Calculated properties

Within TASK, CuAu-type CuInS<sub>2</sub> is found to have a calculated minimum direct band gap of 0.829 eV. In the lab, CuInS2 (I-42d) shows a band gap of 1.55 eV (bulk).

Within DFT (LDA), MoCu<sub>2</sub> in P6/mmm is found to have a formation energy of 0.23 eV atom⁻¹.

Sr<sub>4</sub>Pd<sub>3</sub>PtAs<sub>4</sub> in C2 was studied in DFT (r2SCAN), where its formation energy equals -1.11 eV atom⁻¹.

SrSnF<sub>6</sub> in R-3m was studied in DFT (PBEsol) (remark: without LO-TO splitting), where its maximum zone-center phonon frequency (no LO-TO splitting) equals 581 cm-1.

Ba4Cd2Sb3P in Cm was studied in DFT (r2SCAN), where its ⟨d⟩ from the Cd site to its 4 NNs equals 2.872 Å.

CdBe<sub>4</sub>S<sub>2</sub>Se<sub>3</sub> in Imm2 was studied in DFT (LDA), where its calculated minimum direct band gap equals 1.961 eV.

ZnRh2 in Fd-3m was studied in DFT (r2SCAN), where its average DOS within approximately ±0.2 eV of the Fermi level equals 0.996 states/eV per atom.

Within DFT (PBEsol), Na<sub>3</sub>LuI<sub>6</sub> in R3 (remark: doubtful) is found to have a m<sub>e</sub>* of 1.28 m_0.

Within DFT (r2SCAN), cubic perovskite SrFeO<sub>3</sub> (remark: without LO-TO splitting) is found to have a maximum zone-center phonon frequency (no LO-TO splitting) of 536 cm-1. As measured, SrFeO3 (Pm-3m) has a highest zone-centre phonon of 559 cm⁻¹ (cubic perovskite, 300 K, far-infrared ellipsometry).

Ti<sub>2</sub>TaGe<sub>2</sub>Si<sub>4</sub> in C222 was studied in DFT (r2SCAN), where its theoretical density equals 6.707 g/cc, its avg. NN distance r<sub>NN</sub> equals 2.564 Å, its lattice constant a equals 4.805 Å, its lattice parameter b equals 8.312 Å, its length of lattice vector c equals 6.624 Å and its ⟨d⟩ from the Ta site to its 10 NNs equals 2.722 Å.

Within DFT (r2SCAN), InGaAl2N4 in Cm is found to have a theoretical density of 5.173 g/cc, an avg. NN distance r<sub>NN</sub> of 1.921 Å, a lattice constant a of 10.68 Å, a lattice parameter b of 3.212 Å, a length of lattice vector c of 5.595 Å and a conventional-cell β of 100.1 degrees.

Within PBEsol+U, CuNb<sub>2</sub>S<sub>5</sub>O in P1 (uniaxial [010] strain of +4.5%, laterally clamped) is found to have an average DOS within approximately ±0.2 eV of the Fermi level of 0.304 states/eV per atom.

Within MACE-MPA-0 (machine-learned potential), ordered Ta<sub>3.5</sub>Nb<sub>0.5</sub>Pt in Amm2 is found to have a volume of 17.6 Å³ per atom.

Within OFR2, NbIr<sub>3</sub> in Pm-3m (+2% [111] uniaxial strain) is found to have a volume of 14.9 Å³ per atom. Experimentally, unstrained NbIr3 (Pm-3m) has a volume of 14.72 Å³/atom (diffraction).

Within DFT (PBEsol), NbNi<sub>6</sub>Al in P-6m2 (remark: doubtful) is found to have an e-ph resistivity at room temperature (I ∥ ab) of 55.08 μΩ cm, a 300 K lattice-scattering resistivity along c of 29.47 μΩ cm, an electron-phonon coupling parameter of 0.151 and a 300 K electron mean free path of 12.64 nm.

Within DFT (LDA), Cd<sub>2</sub>GeSiN<sub>4</sub> in I-4 is found to have a m<sub>e</sub>* of 0.25 m_0.

Within DFT (LDA), Ti<sub>2</sub>PtS<sub>4</sub>Se<sub>2</sub> in P3m1 (lattice fixed to that of Hf<sub>2</sub>PtS<sub>4</sub>Se<sub>2</sub>) (remark: doubtful: the gap is so narrow that the bands may be crossed or inverted) is found to have a calculated VBM–CBM gap of 0.10 eV.

Within SevenNet-0 (machine-learned potential), TiWRhAl<sub>3</sub> in Amm2 is found to have a volume of 15.2 Å³ per atom.

Within DFT (PBEsol), BeCd<sub>3</sub>TeS<sub>3</sub> in R3m (lattice fixed to that of BeHg<sub>3</sub>TeS<sub>3</sub>) is found to have a lowest zone-centre optic mode frequency (negative when imaginary) of 46.37 cm-1.

Within HSE12, CaMg2Ag3 in P4/mmm is found to have a volume of 20.9 Å³ per atom.

Within DFT (PBEsol), CsRbHBr in R3m is found to have a static ε<sub>r</sub> of 7.2.

AlP in P4<sub>2</sub>/mnm was studied in GFN1-xTB (tight binding) (remark: without LO-TO splitting), where its maximum zone-center phonon frequency (no LO-TO splitting) equals 396 cm-1.

Within hybrid DFT (HSE06), Ti6Al2InN3 in C2/m is found to have a calculated VBM–CBM gap of 0.00 eV.

Within hybrid DFT (HSE06), RbNaTe in P4/nmm is found to have a calculated VBM–CBM gap of 2.75 eV.

MgCd2Ge3As6 in C2 was studied in DFT (PBEsol), where its calculated VBM–CBM gap equals 0.00 eV.

ordered GeS<sub>0.5</sub>Te<sub>0.5</sub> in Cm (ε<sub>biax</sub> = -1% in the (001) plane) was studied in WC, where its calculated minimum direct band gap equals 0.427 eV.

CdHg<sub>3</sub>Se<sub>2</sub>Te<sub>2</sub> in Cmm2 was studied in DFT (LDA), where its formation energy equals -0.19 eV atom⁻¹.

Within DFT (r2SCAN), ordered Pd<sub>4</sub>Te<sub>0.5</sub>S<sub>0.5</sub> in P-4 (ε<sub>biax</sub> = -0.8% in the (001) plane) is found to have a lowest zone-centre optic mode frequency (negative when imaginary) of 61.69 cm-1.

inverse spinel Mg<sub>2</sub>SnO<sub>4</sub> in Imma was studied in rigid-ion Morse (force field), where its volume equals 11.6 Å³ per atom.

CsRbLi<sub>2</sub>Sn<sub>2</sub>S<sub>4</sub> in Cm was studied in DFT (r2SCAN), where its m<sub>e</sub>* equals 0.37 m_0.

Within DFT (PBEsol), Ce<sub>3</sub>GaO in Pm-3m is found to have a lattice constant a of 4.733 Å, a theoretical density of 7.927 g/cc, an avg. NN distance r<sub>NN</sub> of 2.562 Å and an average distance from O to its 6 nearest neighbors of 2.366 Å.

Within r2SCAN+SOC, TiAl3-type Pd<sub>3</sub>In in I4/mmm (ε<sub>biax</sub> = +2% in the (110) plane) is found to have an average DOS within approximately ±0.2 eV of the Fermi level of 0.404 states/eV per atom, a Fermi velocity averaged over the Fermi surface of 6.607 10⁵ m/s, an E(ε) − E(0) of 8.053 meV per atom and an average of the two in-plane principal stresses (tension taken as positive) of 3.995 GPa.